{"formula": "dititanium nitride", "sg": "Pnma", "xc": "r2SCAN meta-GGA", "magnetic moment per atom [Bohr magnetons per atom]": 0.00}
{"formula": "CsLi2AsS4", "sg": "I-42m", "xc": "r2SCAN meta-GGA", "atomic volume [A^3/atom]": 25.4}
{"formula": "lanthanum orthoniobate", "sg": "I41/a", "xc": "DD-r2SCANH with spin-orbit coupling", "smallest vertical gap relative to the band gap Eg, both from DD-r2SCANH [eV]": 0.09}
{"formula": "marcasite-type RuTe2", "sg": "Pnnm", "xc": "HSE06 hybrid DFT", "calculated Eg (direct) [eV]": 1.72}
{"formula": "Li3MgCuN2", "sg": "Imma", "xc": "HSE06 hybrid DFT", "calculated bandgap [eV]": 1.59}
{"formula": "rutile palladium(IV) oxide", "xc": "r2SCAN meta-GGA", "D_calc [g cm⁻³]": 7.16, "energy relative to the most stable decomposition products [meV/atom]": 47, "cohesion energy [eV/atom]": 3.66, "density of states at the Fermi level [per eV per atom]": 0.64, "expt.": "density 7.44 g/cm³ (rutile, powder, pycnometric)"}
{"formula": "Nb5Te4", "sg": "I4/m", "xc": "r2SCAN+rVV10", "atomic volume [A^3/atom]": 21.9, "expt.": "volume 21.63 Å³/atom (diffraction)"}
{"formula": "GdPdAl3", "sg": "I4mm", "xc": "r2SCAN meta-GGA", "maximum atomic magnetic moment μ_max [μB]": 7.16, "magnetization [T]": 0.00, "absolute spin polarisation at the Fermi level [%]": 0.0, "energy of the lowest non-ferromagnetic order relative to the ferromagnetic state [meV per magnetic atom]": -8}
{"formula": "TiTa3Se2", "sg": "P4mm", "xc": "r2SCAN meta-GGA", "D_calc [g cm⁻³]": 10.77, "energy relative to the most stable decomposition products [meV/atom]": 2, "cohesion energy [eV/atom]": 6.31, "density of states at the Fermi level [per eV per atom]": 0.37}
{"formula": "RbScCl3", "sg": "P63/mmc", "xc": "r2SCAN+D3", "calculated bandgap [eV]": 0.00}
{"formula": "(H3O)CaF3", "sg": "R3c", "xc": "DFT (PBE)", "atomic volume [A^3/atom]": 10.4}
{"formula": "Ca2YbBe3Si3", "sg": "P-6m2", "xc": "r2SCAN meta-GGA", "D_calc [g cm⁻³]": 3.62, "cohesion energy [eV/atom]": 3.95, "density of states at the Fermi level [per eV per atom]": 0.73}
{"formula": "KMn3O6", "sg": "Cmcm", "xc": "r2SCAN+U", "calculated Eg (direct) [eV]": 1.40}
{"formula": "U2CoBiSb3", "sg": "P-4m2", "xc": "r2SCAN+rVV10", "atomic volume [A^3/atom]": 25.2}
{"formula": "HfVMoN", "sg": "P4/nmm", "xc": "r2SCAN meta-GGA", "calculated bandgap [eV]": 0.00}
{"formula": "He2CoFeF6", "sg": "P2/m", "xc": "r2SCAN+U", "maximum atomic magnetic moment μ_max [μB]": 4.06, "magnetization [T]": 0.00, "energy of the lowest non-ferromagnetic order relative to the ferromagnetic state [meV per magnetic atom]": -205}